Calculated properties

With r2SCAN meta-GGA, we obtain for hexagonal Zr₃Nb₂Sn₂Si in P6₃/mmc a modulus of rigidity (G) of 63 GPa and a tensile modulus of 164 GPa.
With r2SCAN meta-GGA, we obtain for triclinic Sc₇Zr₂S₁₁ in P1̄ a modulus of rigidity (G) of 60 GPa and a tensile modulus of 148 GPa.
Calculations on MnHfO3 in R-3 with r2SCAN meta-GGA yield a modulus of rigidity (G) of 55 GPa and a tensile modulus of 148 GPa.
With r2SCAN meta-GGA, we obtain for tetragonal TiVNi₄Zn₂Sb₄ in P4̄2m a modulus of rigidity (G) of 57 GPa and a tensile modulus of 148 GPa.
Calculations on PbWS4 in I41/a with r2SCAN+rVV10 yield a modulus of rigidity (G) of 12 GPa and a tensile modulus of 32 GPa.
With r2SCAN+U, we obtain for monoclinic Mn₂Fe₈O₅(PO₄)₅ in C2/c a modulus of rigidity (G) of 61 GPa and a tensile modulus of 163 GPa.
With r2SCAN meta-GGA, we obtain for tetragonal WP (tungsten phosphide) in I4₁md a modulus of rigidity (G) of 129 GPa and a tensile modulus of 332 GPa.
Calculations on orthorhombic Sr₉La₆Al₆Re₄O₃₅ in Immm with r2SCAN meta-GGA yield a modulus of rigidity (G) of 94 GPa and a tensile modulus of 238 GPa.
Calculations on orthorhombic MoCoSi in Cmcm with r2SCAN meta-GGA yield a modulus of rigidity (G) of 170 GPa and a tensile modulus of 425 GPa.
Calculations on TaN in P3m1 with r2SCAN meta-GGA yield a modulus of rigidity (G) of 245 GPa and a tensile modulus of 600 GPa. Measurements on TaN (ε, P-62m) find a Young's modulus of 575.65 GPa (293 K).
Calculations on Li5Nb6O18 in P1 with r2SCAN meta-GGA yield a modulus of rigidity (G) of 63 GPa and a tensile modulus of 158 GPa.
Calculations on rhombohedral Na₂BaMgI₆ in R3 with r2SCAN meta-GGA yield a modulus of rigidity (G) of 7 GPa and a tensile modulus of 18 GPa.
With r2SCAN meta-GGA, we obtain for triclinic NaNbO₃ (sodium niobium oxide) in P1̄ a modulus of rigidity (G) of 12 GPa and a tensile modulus of 31 GPa.
Calculations on tetragonal PrCo₂As₂ in I4/mmm with r2SCAN meta-GGA yield a modulus of rigidity (G) of 64 GPa and a tensile modulus of 161 GPa.
Calculations on orthorhombic MnGaO₃ in Pnma with r2SCAN meta-GGA yield a modulus of rigidity (G) of 85 GPa and a tensile modulus of 224 GPa.
Calculations on CsMnF4 in P4/n with r2SCAN+U yield a modulus of rigidity (G) of 20 GPa and a tensile modulus of 51 GPa.
Calculations on hexagonal ZrTe₂ (zirconium ditelluride) in P6₃/mmc with r2SCAN+rVV10 yield a modulus of rigidity (G) of 14 GPa and a tensile modulus of 36 GPa.
With r2SCAN meta-GGA, we obtain for orthorhombic V₃GaC in Cmcm a modulus of rigidity (G) of 93 GPa and a tensile modulus of 240 GPa.
Calculations on trigonal Co₃Pd₂O₇ in P3 with r2SCAN meta-GGA yield a modulus of rigidity (G) of 97 GPa and a tensile modulus of 254 GPa.
Calculations on hexagonal Ti₃CrCo₄Si₄ in P6̄2m with r2SCAN meta-GGA yield a modulus of rigidity (G) of 109 GPa and a tensile modulus of 272 GPa.
Calculations on α-tin(II) sulfide with r2SCAN+rVV10 yield a modulus of rigidity (G) of 22 GPa and a tensile modulus of 54 GPa. Experimentally, SnS (Pnma) has a shear modulus of 23.1 GPa (at room temperature, from the speeds of sound, on a sintered polycrystal) and a Young's modulus of 39.6 GPa (ultrasonic pulse echo).
With r2SCAN meta-GGA, we obtain for tetragonal Na₂BaSiO₄ in I4̄2m a modulus of rigidity (G) of 36 GPa and a tensile modulus of 93 GPa.
With r2SCAN meta-GGA, we obtain for cubic Sc₆InGaB₂ in Fm3̄m a modulus of rigidity (G) of 61 GPa and a tensile modulus of 146 GPa.
Calculations on orthorhombic FeRuSi in Cmcm with r2SCAN meta-GGA yield a modulus of rigidity (G) of 59 GPa and a tensile modulus of 163 GPa.
With r2SCAN meta-GGA, we obtain for rhombohedral Li₂Co₂Rh₂Ga₅ in R3̄m a modulus of rigidity (G) of 60 GPa and a tensile modulus of 153 GPa.
With r2SCAN meta-GGA, we obtain for orthorhombic Ru₃O₈ in Cmmm a modulus of rigidity (G) of 58 GPa and a tensile modulus of 156 GPa.
Calculations on Mn2PdGa in I4/mmm with r2SCAN meta-GGA yield a modulus of rigidity (G) of 58 GPa and a tensile modulus of 148 GPa.
Calculations on orthorhombic HfMnSi in Pnma with r2SCAN meta-GGA yield a modulus of rigidity (G) of 105 GPa and a tensile modulus of 251 GPa.
With r2SCAN+U, we obtain for CuRuO2 in P21/m a modulus of rigidity (G) of 41 GPa and a tensile modulus of 114 GPa.
With r2SCAN meta-GGA, we obtain for orthorhombic Ru₁₅O₃₂ in Fmmm a modulus of rigidity (G) of 96 GPa and a tensile modulus of 253 GPa.
Calculations on trigonal Ti₃MoMn₆Al₂ in P3m1 with r2SCAN meta-GGA yield a modulus of rigidity (G) of 83 GPa and a tensile modulus of 192 GPa.
With r2SCAN meta-GGA, we obtain for tetragonal RhPtZn₂ in P4/mmm a modulus of rigidity (G) of 75 GPa and a tensile modulus of 201 GPa.